DFT results

Task: estimate the GFN1-xTB (tight binding) result for ordered Si0.5Ge0.5 in Imm2 (-2.4% biaxial strain parallel to (001)).
Answer: atomic volume 24 Å³ per atom

Q: What does TPSS give for Nb3Ti in Fm-3m?
A: The atomic volume is 18 Å³ per atom.

Q: What does rVV10 give for S2Se4Ti3 in P3m1 (-0.5% biaxial strain parallel to (0001))?
A: The atomic volume is 21 Å³ per atom.

Task: estimate the optB86b-vdW result for CTiW in I41md.
Answer: atomic volume 12 Å³ per atom

Task: estimate the DFT (LDA) result for antiperovskite InLa3N in Pm-3m.
Answer: atomic volume 25 Å³ per atom
When it is measured, the volume is 26.96 Å³/atom (diffraction).

Task: estimate the PBE0-1/3+SOC result for Ag3BiO6Tl2 in C2/m (+1.6% biaxial strain parallel to (100)).
Answer: atomic volume 17 Å³ per atom

Task: estimate the PET-OMAD-S (machine-learned potential) result for AlInN4Sc2 in Pm (+1% biaxial strain parallel to (010)).
Answer: atomic volume 14 Å³ per atom

Task: estimate the HSE06+D3(BJ) result for ordered Hf0.5Ti0.5Se2 in P2/m (+1% biaxial strain parallel to (100)).
Answer: atomic volume 22 Å³ per atom

Q: What does MACE-MPA-0 (machine-learned potential) give for AlOPSe2Te in P1?
A: The atomic volume is 27 Å³ per atom.

Q: What does r²SCAN0 give for Cd2Si2PSbAs2 in C2 (+1% uniaxial strain along [010])?
A: The atomic volume is 24 Å³ per atom.

Task: estimate the PET-OMat-S (machine-learned potential) result for In4As3P in Cm.
Answer: atomic volume 29 Å³ per atom

Task: estimate the AM05 result for BiGaTe2 in R-3m.
Answer: atomic volume 30 Å³ per atom